Simulation summary

CoO (cobalt(II) oxide) in R3m / optB88-vdW//rev-vdW-DF2 (remark: not checked against measurements; has imaginary modes; open d shells are described poorly without a U) / E_form: -0.91 eV per atom [expt.: CoO (Fm-3m): formation enthalpy = -237.7 kJ/mol (298 K, Kubaschewski thermochemical tables)]
4H-SiC(0001), with one H on each top Si atom, after adsorbing 2.0 HCl per nm², periodic surface cell, 0.98 nm² in area / r2SCAN+rVV10 (remark: a rebuilt layer, which a real surface needn't reach; on the hexagonally stacked one of this polytype's two terraces) / Q_Bader (mean) of added Cl bound to 1 Si: -0.79 e / mean Cl-Si bond length for added Cl bonded to 1 Si: 2.071 Å
gas-phase silylation Ru(C2H5)Cp(CO)2 + SiH4 → Ru(SiH3)Cp(CO)2 + C2H6 / ωB97M-V//ωB97X-D3(BJ) / Eckart transmission coefficient for the highest-energy transition state at 100 °C: 1 / Eckart transmission coefficient for the highest-energy transition state at 200 °C: 1 / Eckart transmission coefficient for the highest-energy transition state at 300 °C: 1 / Eckart transmission coefficient for the highest-energy transition state at 400 °C: 1
amorphous SiOCN containing 11 atomic percent hydrogen (modeled as Si40O40N18C10H14), reaction Si-N + H2 → Si-H + H-N of one molecule with one Si-N bond, at one 1.74 Å bond picked for a low transition state, with the attacked Si bonded to 1 O, 1 N and 2 C, and the leaving N to 1 H and 2 Si at angles of 113° and 121° to the bond, with the molecule beside it, before it reacts / r2SCAN+rVV10 (remark: the glass is a bond-switching model) / Si···N separation of the attacked centre and the leaving atom: 1.73 Å / r(Si_attacked–H_mol) for the molecule's attacking atom: 3.28 Å / interatomic distance between the reacting molecule's attacking H and the migrating H: 0.75 Å / distance of the transferred hydrogen atom from the leaving nitrogen atom: 3.59 Å
a-InGaZnO4 model prepared by cooling at 270 K/ps, O atom (bonded to 1 In, 1 Ga and 1 Zn at 1.84 to 2.11 Å), quenched, defect-free, sample ID 1 / LAK on r2SCAN geometries (remark: such values missed their lab check; a learned potential made the glass) / nuclear quadrupole coupling constant C_Q of ¹⁷O: -4.09 MHz
acac* + N2H4* → Hacac* + NH2NH* on Mo(321), Hacac: acetylacetone (enol), acac: acetylacetonate / harmonic transition-state theory on rev-vdW-DF2 (remark: this method missed its lab check on barriers) / log₁₀(k1/s⁻¹), forward step, per site with θ = 1 for each adsorbed reactant, T = 200 °C: 1.3 / log₁₀(k1/s⁻¹), forward step, per site with θ = 1 for each adsorbed reactant, T = 300 °C: 3.2 / log₁₀(k1/s⁻¹), forward step, per site with θ = 1 for each adsorbed reactant, T = 400 °C: 4.6 / log10 of the reverse reaction rate per site in s⁻¹ at unit coverages and 300 °C: 4.5
the reaction SiF2N(CH3)2* → N(CH3)2* + SiF2* on Si-terminated CoSi2(111) / r2SCAN+rVV10//rev-vdW-DF2 (remark: the same calculation in rev-vdW-DF2 missed its lab check) / forward barrier Ea,fwd, referenced to the adsorbed reactant: 0.98 eV
monoclinic zirconia, Hg substitutional on Zr (Hg_Zr), total spin moment of 0 μB in the 0 charge state and 1 μB in the -1 charge state, with a metastable structure in the -1 charge state / HSE06 (remark: one charge is never the lowest (negative U); such barriers missed their lab check, and real ones can be far lower) / electron capture barrier Eb (classical, CCD, initial charge state q = 0): 0.00 eV / Marcus-theory energy barrier to electron capture, initial charge 0: 0.00 eV
slab model of the monoclinic Hf0.5Zr0.5O2 (-101) surface (P21/c, free-standing, 8 cation layers), hafnium and zirconium occupying alternate planes, 4 H2O added to each face of the 35 Å² cell / r2SCAN+rVV10 (remark: not checked against measurements) / interlayer separation Δz between cation planes 1 and 2 (plane 1 at the surface, two-face average): 2.025 Å / interlayer separation Δz between cation planes 2 and 3 (plane 1 at the surface, two-face average): 1.992 Å / interlayer separation Δz between cation planes 3 and 4 (plane 1 at the surface, two-face average): 1.983 Å / interlayer separation Δz between cation planes 4 and 5 (plane 1 at the surface, two-face average): 1.984 Å
Ge (germanium) in Fd-3m, slip by 1/2[1-10] on the (111) plane, shuffle set, p = 10×10²⁰ cm⁻³ / r2SCAN (remark: not checked against measurements) / unstable stacking energy, atoms relaxed only perpendicular to the fault plane: 1513 mJ/m² / normalised shear displacement at the peak of the γ-line, out-of-plane relaxation only: 0.5 / theoretical shear strength from the maximum slope of the γ-surface slip path, with relaxation only perpendicular to the slip plane: 13.13 GPa
Cu2O(100) with 5.6 bridging OH per nm² (a model of copper's native oxide), reaction Ru(tmm)(CO)3 → Ru(tmm)(CO)2* + CO (Ru(tmm)(CO)3 = tricarbonyl(trimethylenemethane)ruthenium) at a full inhibitor layer of aniline (bound by aniline + OH* → C6H6N* + H2O; 4.2 per nm²), 1.43 nm² cell, gas at 10 Pa / transition-state theory on rev-vdW-DF2//r2SCAN+rVV10 (remark: not checked against measurements; from a constrained structure, not a true saddle; with estimated vibrations) / log k (base 10, k in s⁻¹) for the surface reaction from the adsorbed state at 250 °C: -29.4
bare ruthenium(0001) versus amorphous InGaZnO4, OH coverage 6.9 nm⁻², initial uptake of tricarbonyl(trimethylenemethane)ruthenium after the inhibitor (dimethylamino)trimethylsilane (100 Pa; a full layer wherever it stays), precursor gas at 10 Pa / transition-state theory on r2SCAN+rVV10 (no better than guessing on published processes) (remark: this method missed its lab check on sticking probabilities; first steps on ideal surfaces, not a film's selectivity; one patch of a glass that a learned potential made; the slab has a lower form; this approach missed its lab check on selectivity; uptake on InGaZnO4 is rough; uptake on Ru(0001) is rough) / log10 of the uptake rate ratio of Ru(0001) to InGaZnO4 at 150 °C: 25.7 / log10 of the uptake rate ratio of Ru(0001) to InGaZnO4 at 250 °C: 20.6 / log10 of the uptake rate ratio of Ru(0001) to InGaZnO4 at 350 °C: 17.2